Calculated properties

Sn7Nb12O44 (space group P-1) by DFT (r2SCAN) → volume 12 A^3/atom
V2O5 (space group C2/m) by hybrid DFT (HSE06) → volume 14 A^3/atom; vs measured: volume = 12.42 Å³/atom (diffraction)
LiNbO3-type MgGeO3 by DFT (r2SCAN) → volume 9 A^3/atom; vs measured: MgGeO3 (C2/c): volume = 10.88 Å³/atom (293 K, diffraction)
BaHgO2 (space group P63/mcm) by r2SCAN+rVV10 → volume 21 A^3/atom; vs measured: BaHgO2 (P6322): volume = 20.59 Å³/atom (diffraction)
YPb2Sn (space group Cmcm) by DFT (r2SCAN) → volume 29 A^3/atom
ScTaO4 (space group I41md) by DFT (r2SCAN) → volume 12 A^3/atom
Nb10S16F3 (space group R3m) by r2SCAN+rVV10 → volume 19 A^3/atom
RaBa3SrO(O2)4 (space group P4/nmm) by DFT (r2SCAN) → volume 17 A^3/atom